DFT (PBEsol) run on Al₂Ga₃PSb₄ in Imm2, #44, (100) slab, film 8.5 angstroms in thickness finished: mean distance to the nearest neighbour = 2.559 Å, distance between the film's outermost nuclei = 7.649 Å, shortest distance between two atoms = 2.339 Å
r2SCAN meta-GGA run on Mg₂Li₃ in C2/m, #12 finished: density of states within about 0.2 eV of the Fermi level = 0.402 states/eV per atom
DFT (PBEsol) run on RuCoAl4 in R-3m, (11-20) surface, 8.1 Å film finished: density of states within about 0.2 eV of the Fermi level = 0.607 states/eV per atom
DFT (PBE) run on GaBAs2 in P-4m2, Si substituting for B, 1 in 8 (remark: doubtful) finished: net spin moment of the cell = 0.183 μB, largest spin moment on one atom = 0.014 μB
MACE-MPA-0 (machine-learned potential) run on GaIn₅N₃As₃ in P31m, #157 finished: formation energy = 0.07 eV per atom
DFT (PBEsol) run on SrAg₄SbBi in R3m, #160, Mg_Ag (next to 9 Ag, 1 Bi, 3 Sb and 1 Sr), 1 of 16 replaced finished: substitution energy = -0.61 eV
revPBE run on Ag, (111) film, about 12 Å thick, with Au for the outermost Ag finished: work function = 4.78 eV
r2SCAN meta-GGA run on HAlO₂ in Pa3̄, #205, P_O, 1 of 16 replaced finished: lattice constant a = 4.968 Å, mean distance from the doped site to its nearest neighbour = 1.770 Å, change in volume per atom = 14.02 %
PBE0@PBE run on GeSi₂N₄ in Pm, #6 finished: theoretical band gap = 5.97 eV
DFT-LDA run on PbAg in Pm3̄m, #221, neutral Cᵢ, 32-atom cell, Ag-rich growth conditions (remark: doubtful: it includes the strain energy of another functional's geometry) finished: formation energy = 3.88 eV
DFT (PBEsol) run on scheelite-type calcium selenate, neutral v_Ca, 24-atom host supercell finished: mean outward shift of the defect site's first shell of neighbours = 0.037 Å, largest shift of a host atom = 0.167 Å
mBJ run on scheelite-type lutetium orthovanadate finished: theoretical band gap = 3.37 eV [experimental value: LuVO4 (I41/amd): optical gap 3.76 eV (at an unstated temperature, by optical absorption, on a single crystal)]
DFT (PBE) run on Co₄NbTi in F4̄3m, #216, Zr_Nb, 1 of 4 replaced finished: density of states within about 0.4 eV of the Fermi level = 1.491 states/eV per atom, spin polarisation near the Fermi level = -13.18 %, largest spin moment on one atom = 0.449 μB
HSE06 hybrid DFT run on AgCuI2 in P3m1, (11-20) surface, 10.8 Å film finished: theoretical smallest direct gap = 2.713 eV
RPBE run on InAl3O6 in R3, Zr substituting for Al (site 1 of 3), 1 in 12 (remark: doubtful: it includes the strain energy of another functional's geometry) finished: substitution energy = 0.94 eV
BLYP+D3 run on BaGa2As2 in P21/c, (010) surface, 9.9 Å film finished: electron affinity = 2.07 eV
PET-OMat-S (machine-learned potential) run on LiNbO3-type ZnTiO3 in R3c finished: volume = 10.6 Å³ per atom
DFT (PBE) run on cubic strontium magnesium tungstate finished: volume = 12.8 Å³ per atom
DFT (PBEsol) run on SnCdNa₂Se₄ in C2/m, #12, (010) slab, film 9.9 angstroms in thickness finished: mean distance to the nearest neighbour = 2.680 Å, distance between the film's outermost nuclei = 8.654 Å, shortest distance between two atoms = 2.478 Å
DFT (PBE) run on CsRbTi4C2P2 in I4mm finished: volume = 24.5 Å³ per atom
HSE06@PBE run on β-Ga2O3 in C2/m, (100) surface, 5.9 Å film finished: ionization potential = 8.33 eV
DFT (PBEsol) run on Ni, (0001) film, about 12 Å thick, with Au for the outermost Ni finished: density of states within about 0.2 eV of the Fermi level = 1.450 states/eV per atom, spin polarisation near the Fermi level = -77.72 %, largest spin moment on one atom = 0.639 μB
DFT-LDA run on ordered Hf₀.₅Zr₀.₅Si₂ in Pmma, #51, (100) slab, film 7.3 angstroms in thickness (remark: doubtful: it includes the strain energy of another functional's geometry) finished: surface energy = 1.83 J/m²
rev-vdW-DF2 run on MoWSe₂Te₂ in P3m1, #156, Sb_Se (next to 3 Mo), 1 of 8 replaced finished: lattice constant a = 3.441 Å, lattice constant c = 13.41 Å, mean distance from the doped site to its 3 nearest neighbours = 2.734 Å, change in volume per atom = 0.477 %